Simulation summary

PET-MAD-S 1.6 (machine-learned potential) run on Mo6C5 (space group C2/m), +0.8% biaxial strain in the (001) plane finished: volume = 12 Å³ per atom
MACE-MPA-0 (machine-learned potential) run on hexagonal MnSi (manganese monosilicide) (space group P6_3/mmc) finished: volume = 17 Å³ per atom [measured: MnSi (P213): volume 11.84 Å³/atom (diffraction)]
rev-vdW-DF2 run on β-SnS (space group Cmcm), +2.4% uniaxial strain along [001] finished: volume = 24 Å³ per atom [measured: unstrained SnS (Pnma): volume 24.54 Å³/atom (diffraction)]
vdW-DF-C09 run on SnReS4 (space group P-6m2) finished: volume = 19 Å³ per atom
PBEsol run on rhombohedral PbNb2O6 (lead metaniobate) (space group R3) finished: volume = 13 Å³ per atom [measured: PbNb2O6 (R3m): volume 13.62 Å³/atom (diffraction)]
GFN1-xTB (tight binding) run on orthorhombic ordered AlP0.5As0.5 (space group Pmn2_1), (001) plane strained biaxially by +0.8% finished: volume = 22 Å³ per atom
r2SCAN+D3(BJ) run on rhombohedral Ga1 In1 Se1 Te1 (space group R3m), (0001) plane strained biaxially by -3% finished: volume = 29 Å³ per atom
PET-MAD-S 1.6 (machine-learned potential) run on In2Ga2S3Se (space group Pm) finished: volume = 24 Å³ per atom
GFN1-xTB (tight binding) run on InGa3Al2As6 (space group P3m1), +0.5% biaxial strain in the (11-20) plane finished: volume = 24 Å³ per atom
PBEsol run on cubic Ba2 Hf1 O6 Zr1 (space group Fm-3m) finished: volume = 15 Å³ per atom
PET-MAD-S 1.6+D3(BJ) (machine-learned potential) run on cubic O6 Sn1 Sr2 Ti1 (space group Fm-3m), (110) plane strained biaxially by +1% finished: volume = 13 Å³ per atom
GFN1-xTB (tight binding) run on tetragonal Ge2 Si1 (space group I4/mmm) (remark: doubtful: it relaxed to a cell whose proportions differ from the given one's by over 8%) finished: volume = 21 Å³ per atom